According to GGA-PBEsol, Zn2Sn2GeO8 (space group C2/m) (on the lattice of Cd2Sn2GeO8) (remark: doubtful) has a hole conductivity effective mass (directional harmonic mean) of 4.488 m_e. At the optB88-vdW level, trigonal WSnSe₄ (space group P3m1) shows a near-Fermi-level density of states (DOS, window half-width ≈ 0.2 eV) of 0.275 states/eV per atom. At the SevenNet-0 (machine-learned potential) level, trigonal Ru₂PtNi (space group P3m1) shows a bulk modulus K of 302 GPa. At the r2SCAN+rVV10 level, Be3CaO4 (space group I-42m) shows a calculated energy band gap of 5.73 eV. At the HSE06@PBE level, a sheet of BSb shows an ionization potential (IP) of 4.60 eV. According to GGA-PBEsol, B2 HfPt (remark: without LO-TO splitting) has a highest-frequency Γ mode without LO–TO splitting of 107 cm⁻¹. According to LDA (VWN), hexagonal TaSe₂ (space group P6₃/mmc) has a near-Fermi-level density of states (DOS, window half-width ≈ 0.2 eV) of 0.789 states/eV per atom. At the PBE+D3(BJ) level, monoclinic AlB₃N₃P (space group Cm) shows an E_form of -0.56 eV/atom. As measured, unstrained Ba2CaOsO6 (Fm-3m) has a = 8.359 Å (diffraction). According to GGA-PBEsol, Ba2CaOsO6 (space group Fm-3m) (+0.5% biaxial strain in the (111) plane) (remark: not the ground state) has an a of 8.337 Å, a density of 6.890 g/cm^3, an average nearest-neighbor distance ⟨dNN⟩ of 2.157 Å, a shortest Ba–X distance (X in the first shell) of 2.929 Å, a distance from barium to the furthest atom in its first coordination sphere of 2.961 Å and an out-of-plane strain normal to (111) of -0.472 %. According to GGA-PBEsol, hexagonal Mg₂MoC₂F (space group P6̄m2) has a V/N of 12.1 Å³ per atom. At the GGA-PBE level, cubic Pb₂TiSnO₆ (space group Fm3̄m) (ε_[110] = -2%, uniaxial) shows a calculated min. direct gap of 2.517 eV. According to PET-MAD-S 1.6 (machine-learned potential), Ga4AlAs5 (space group I-4m2) has a Debye temperature ΘD from the average sound velocity of 332.0 K. According to r²SCAN, Ba2ScTaO6 (space group P4/mmm) (-3.6% biaxial strain in the (001) plane) (remark: doubtful) has a hole conductivity effective mass (directional harmonic mean) of 1.587 m_e. At the PET-MAD-S 1.6 (machine-learned potential) level, rhombohedral SnGe₂Si₇ (space group R3m) ((0001) in-plane biaxial strain of +2.25%, no out-of-plane cell relaxation) shows an energy difference ΔE with respect to the unstrained lattice of 12.34 meV per atom and an avg. in-plane stress (+ = tension) of 3.826 GPa. At the GGA-PBE level, Ti2NbMoC4 (space group R3m) shows a V/N of 10.5 Å³ per atom. According to r²SCAN, Co3Cu4Pt (space group P3m1) has a near-Fermi-level density of states (DOS, window half-width ≈ 0.2 eV) of 0.463 states/eV per atom, a spin polarisation in the vicinity of the Fermi level of -39.74 % and a largest atomic spin magnetic moment of 2.027 μB. At the SevenNet-0 (machine-learned potential) level, orthorhombic NiPdGeSi (space group Pmn2₁) (remark: doubtful: it relaxed to a cell whose proportions differ from the given one's by over 8%) shows a V/N of 14.3 Å³ per atom. According to SevenNet-l3i5 (machine-learned potential), NiWMoAl (space group F-43m) (remark: without LO-TO splitting) has a highest-frequency Γ mode without LO–TO splitting of 252 cm⁻¹. According to GGA-PBE, monoclinic NiPt₃Si₄ (space group Pm) ((100)-plane biaxial strain: +2%) has a near-Fermi-level density of states (DOS, window half-width ≈ 0.2 eV) of 0.312 states/eV per atom, an energy difference ΔE with respect to the unstrained lattice of 10.09 meV per atom and an avg. in-plane stress (+ = tension) of 5.299 GPa. According to DFT-LDA, trigonal TaSi₄C₅ (space group P3m1) has a near-Fermi-level density of states (DOS, window half-width ≈ 0.2 eV) of 0.279 states/eV per atom. According to MACE-MPA-0 (machine-learned potential), tetragonal Ba₂ScGaO₄F₂ (space group I4/mmm) ((110)-plane biaxial strain: -0.5%) has a V/N of 14.1 Å³ per atom. According to GGA-PBE, trigonal SiGe (space group P3̄m1) (remark: doubtful: the gap is so narrow that the bands may be crossed or inverted) has a calculated min. direct gap of 0.025 eV. At the GGA-PBE level, triclinic BiSbAs₂O₁₀ (space group P1̄) ((100)-plane biaxial strain: +1%) shows an average electron effective mass of 0.70 m_e. At the PW91 level, Hf2TiN3 (space group P2/m) shows a near-Fermi-level density of states (DOS, window half-width ≈ 0.4 eV) of 0.368 states/eV per atom. Measurements on Bi2S3 (Pnma) find a band gap of 1.3 eV (direct). According to PBE+D3(BJ), rhombohedral Bi₂S₃ (space group R3̄m) has a calculated energy band gap of 0.57 eV. At the revPBE level, a sheet of Sn₃V₂O₈ (biaxially strained in plane by +2.4%) shows an average electron effective mass of 1.31 m_e. According to r²SCAN, trigonal YGa₅N₆ (space group P3̄m1) (with the lattice vectors of YSc₅N₆) has an average nearest-neighbor distance ⟨dNN⟩ of 2.274 Å and an average nearest-neighbor distance at the 6-coordinate Ga site of 2.266 Å. When NaH4N3C3O4 (P-1) is measured, a = 3.597, b = 9.126, c = 9.234 Å (on the paper's own axes). At the PBE+D3(BJ) level, NaH4N3C3O4 (space group P-1) (-1% uniaxial strain along [001]) shows an a of 3.597 Å, a unit cell dimension b of 9.169 Å, a length of lattice vector c of 9.075 Å, a density of 1.901 g/cm^3, an average nearest-neighbor distance ⟨dNN⟩ of 1.224 Å and a shortest O–X distance (X in the first shell) of 0.987 Å. According to GGA-PBE, rhombohedral Ni₂Ti₂P₃F₃ (space group R3) has a near-Fermi-level density of states (DOS, window half-width ≈ 0.2 eV) of 0.676 states/eV per atom. According to r²SCAN, rhombohedral Hf₂Zr₂C₃N (space group R3̄m) ((0001)-plane biaxial strain: +1%) has a V/N of 12.7 Å³ per atom. When MgZnO2 (alloy, P63mc) is measured, the band gap is 4.5 eV (film). According to HSE06@PBE, tetragonal MgZnO₂ (space group P4/mmm) ((001)-plane biaxial strain: -0.75%) has a calculated min. direct gap of 4.618 eV. At the GGA-PBEsol level, orthorhombic CuMgPI (space group Pmm2) (1 GPa) shows a near-Fermi-level density of states (DOS, window half-width ≈ 0.2 eV) of 0.511 states/eV per atom and a ⟨vF⟩ of 3.441 10⁵ m/s.